Compound; Space group; Functional; Average volume per atom [Å³ per atom]; expt.
BGaGeO4; No. 62; r²SCAN; 11.7; -
magnesium tin nitride; No. 26; r2SCAN+rVV10; 13.8; -
GaPd2Sc; No. 225; r²SCAN; 15.9; volume 15.97 Å³/atom (diffraction)
Ag2O6SbTa; No. 148; r²SCAN; 11.9; -
Na2LuAgO3; P4/mmm; r²SCAN; 13.3; -
BaCsH4Li; No. 107; r²SCAN; 19.2; -
AlCLuO; No. 156; r²SCAN; 12.7; -
Cs6PtTe2; No. 189; r2SCAN+rVV10; 46.1; -
caesium iodate; No. 217; r2SCAN+rVV10; 19.7; CsIO3 (R3m): volume 20.37 Å³/atom (296 K, diffraction)
Br2SeSn2; No. 12; r2SCAN+rVV10; 31.0; -
Cl4I2Na2Te; No. 12; r2SCAN+rVV10; 29.3; -
HIY; No. 166; r2SCAN+rVV10; 23.2; -
BiCu; No. 51; vdW-DF-cx; 21.2; -
Al2As2MgTe2; No. 164; r2SCAN+rVV10; 26.2; -
mercurous sulphate; No. 1; r2SCAN+rVV10; 16.3; Hg2SO4 (P2/c): volume 16.59 Å³/atom (295 K, diffraction)
BeCsF4In; No. 62; r2SCAN+rVV10; 17.3; -
CaInTl2; No. 123; r²SCAN; 27.3; -
P7V12; No. 174; r²SCAN; 12.6; -
CCs2N4; No. 62; r²SCAN; 24.7; -
GeO6Si2; No. 4; r²SCAN; 14.4; -
RhPdAl2; P4/mmm; r²SCAN; 13.7; -
InMg2Pd2; No. 127; r²SCAN; 17.9; -
aurous sulfate; No. 68; r2SCAN+D4; 17.0; -
AlBr2Hg2S; No. 2; r2SCAN+rVV10; 27.8; -